Simulation summary

We ran HSE06+D3(BJ) on C2F6Te (space group P21/m, no. 11) and found that its calculated bandgap is 3.41 eV. We ran TM on PtCu3 (space group Pm-3m) (-2% biaxial strain in the (110) plane) and found that its average DOS within approximately ±0.2 eV of the Fermi level is 0.457 states/eV per atom. When the cesium lead mercury chloride Cs2PbHgCl6 (space group Fm-3m, no. 225) is calculated with HSE06, the calculated minimum vertical band gap is 3.156 eV and the hole effective mass (harmonic mean over directions) is 0.471 m0. When the iron antimonide Fe2Sb3 (space group R-3c, no. 167) (+0.75% biaxial strain in the (0001) plane) is calculated with HSE06 (remark: doubtful), the mean atomic volume is 22.4 Å³ per atom. When intermetallic Pt2NiAgCu8 (space group P2/m, no. 10) is calculated with EAM (force field), the lowest Γ-point phonon frequency excluding acoustic modes (imaginary reported as negative) is 54.97 cm-1. We ran HSE06 on CdAsP (space group I212121, no. 24) and found that its calculated minimum vertical band gap is 1.773 eV. We ran r²SCAN on W4Ru2CoCu (space group Amm2) and found that its average DOS within approximately ±0.2 eV of the Fermi level is 0.630 states/eV per atom. We ran r²SCAN on γ-MnS (space group P63mc, no. 186) (spins up-up-down-down) and found that its total magnetic moment per atom is 0.00 μB/atom. We ran WC on the zirconium platinum nickel silicide Zr3Pt2NiSi3 (space group P3m1, no. 156) and found that its CBM effective mass is 1.12 m0. We ran PBEsol+SOC on the ruthenium iodide RuI3 (space group P63/mcm, no. 193) and found that its average DOS within approximately ±0.2 eV of the Fermi level is 1.009 states/eV per atom. When MnIr2Zn (space group Fm-3m) is calculated with PBEsol+SOC (remark: not the ground state), the average DOS within approximately ±0.2 eV of the Fermi level is 0.666 states/eV per atom, the largest atomic spin magnetic moment is 2.890 μ_B and the highest atom-resolved orbital moment mL in absolute value is 0.137 μ_B. When the tantalum niobium oxide Ta3NbO6 (space group P-1, no. 2) (+1.2% uniaxial strain along [100]) is calculated with r²SCAN, the mean atomic volume is 13.8 Å³ per atom. We ran r²SCAN+D3(BJ) on Ni2Se3S (space group C2/m, no. 12) (+1.5% biaxial strain in the (010) plane) and found that its unit-cell edge length a is 11.68 Å, its cell parameter along the b axis is 3.469 Å, its unit-cell edge length c is 11.61 Å, its mass density is 6.091 g/cm³, its ⟨dNN⟩ is 2.336 Å and its shortest Ni–neighbor distance in the first coordination shell is 2.256 Å. We ran HISS on the niobium vanadium molybdenum silicide NbV3Mo2Si2 (space group Pmm2, no. 25) (+1% uniaxial strain along [010]) and found that its mean atomic volume is 13.8 Å³ per atom. When Bi2O2Te (space group I4/mmm, no. 139) (+3% shear strain between [100] and [001]) is calculated with HSE06, the calculated bandgap is 0.32 eV. When Sn2ZrS4Te2 (space group P-3m1, no. 164) is calculated with HSE06, the average DOS within approximately ±0.2 eV of the Fermi level is 0.183 states/eV per atom. We ran PET-OMat-S (machine-learned potential) on intermetallic Mn2FePd9 (space group P-3m1, no. 164) and found that its stiffness matrix element C44 is 49.65 GPa, its Poisson's ratio (Voigt–Reuss–Hill average) is 0.329, its speed of sound (longitudinal, polycrystalline) is 4.659 km s⁻¹, its transverse sound velocity vt of the polycrystalline aggregate is 2.351 km s⁻¹ and its θD^el is 318.7 K. We ran r²SCAN+rVV10 on Sn2Mo2Se3Te5 (space group Cm) (at 8 GPa) and found that its average DOS within approximately ±0.4 eV of the Fermi level is 0.455 states/eV per atom. We ran LDA on the magnesium manganese germanide MgMnGe (space group P4/nmm, no. 129) (remark: doubtful: it includes the strain energy of another functional's geometry) and found that its enthalpy of formation is -0.18 eV per atom. When intermetallic YbAu2 (space group P6/mmm, no. 191) is calculated with WC (remark: doubtful: it includes the strain energy of another functional's geometry), the enthalpy of formation is -0.69 eV per atom. When InSeCl7 (space group P1) (at 4 GPa) is calculated with HSE06+D3, the calculated bandgap is 4.12 eV. We ran rev-vdW-DF2 on AsTe2 (space group C2/m) (-3% uniaxial strain along [100], other dimensions held) and found that its ⟨dNN⟩ is 2.714 Å, its shortest Te–neighbor distance in the first coordination shell is 2.672 Å and its maximum first-shell bond length around tellurium is 2.942 Å. When the lanthanum osmium iron silicide La2OsFeSi4 (space group Amm2, no. 38) is calculated with PET-OMat-S (machine-learned potential) (remark: without LO-TO splitting), the top zone-centre optical mode is 436 cm-1. We ran HSEsol on intermetallic Lu3ZrRu4 (space group C2/m, no. 12) and found that its average DOS within approximately ±0.4 eV of the Fermi level is 0.455 states/eV per atom. We ran PET-OMat-S (machine-learned potential) on intermetallic Pd2Cd (space group P63/mmc, no. 194) and found that its mean atomic volume is 17.0 Å³ per atom. We ran rev-vdW-DF2 on the bismuth telluride Bi8Te3 (space group R-3m, no. 166) (-3% uniaxial strain along [0001]) and found that its mean atomic volume is 34.8 Å³ per atom. When the palladium cadmium antimonide Pd6CdSb (space group P4/mmm, no. 123) is calculated with PET-OMAD-S (machine-learned potential), the GH is 50.62 GPa, the E_Hill is 137.5 GPa, the stiffness matrix element C11 is 247.2 GPa, the stiffness matrix element C12 is 99.32 GPa, the stiffness matrix element C13 is 139.2 GPa and the stiffness matrix element C33 is 205.8 GPa. When the scandium aluminum gallium oxide Sc6AlGaO (space group I-4m2, no. 119) is calculated with LDA, the calculated bandgap is 0.00 eV. We ran PET-OMat-S (machine-learned potential) on intermetallic MnRuPt2Ni2 (space group P2/m, no. 10) and found that its θD^el is 330.9 K. When C18H10Cl2O2Se2 (space group P-1, no. 2) (at 2 GPa) is calculated with DD-RSH-CAM, the calculated minimum vertical band gap is 2.426 eV. We ran LAK on alpha-quartz SiO2 (space group P3221, no. 154) (+3.6% shear strain between [11-20] and [0001]) and found that its calculated minimum vertical band gap is 6.841 eV. When unstrained SiO2 (P42/mnm) is measured, the optical gap is 8.75 eV (single crystal, 290 K, optical absorption threshold). When SeBr3 (space group Cm) (on the lattice of TeBr3) is calculated with GLLB-SC (remark: doubtful), the hole effective mass (harmonic mean over directions) is 3.465 m0.